First-principles data

CrSb7As24Te48 [Cm, no. 8] by HISS => calculated band gap by HISS 0.71 eV
ilmenite AgSbO3 [R-3, no. 148] by HISS => calculated band gap by HISS 2.69 eV, calculated excess of the least direct gap over the band gap by HISS 0.04 eV [lab value: band gap = 2.5 eV (ilmenite, ceramic, 300 K, spectroscopic ellipsometry)]
InSb3Se6 [P21/m, no. 11] by HISS => calculated band gap by HISS 0.83 eV, calculated excess of the least direct gap over the band gap by HISS 0.00 eV
Cu2CdSiSeS3 [Cm, no. 8] by HISS => calculated band gap by HISS 2.63 eV, calculated excess of the least direct gap over the band gap by HISS 0.00 eV
Be2Ge2AsP3 [C2] by HISS => calculated band gap by HISS 1.78 eV, calculated excess of the least direct gap over the band gap by HISS 0.34 eV
silver indium gallium oxide (Ag2InGaO4) [P2/m, no. 10] by HISS => calculated band gap by HISS 2.49 eV, calculated excess of the least direct gap over the band gap by HISS 0.12 eV
thallium bismuth selenide (TlBiSe2) [R-3m, no. 166] by HISS => calculated band gap by HISS 0.62 eV, calculated excess of the least direct gap over the band gap by HISS 0.00 eV
delafossite LuAgO2 [R-3m] by HISS => calculated band gap by HISS 4.21 eV, calculated excess of the least direct gap over the band gap by HISS 0.66 eV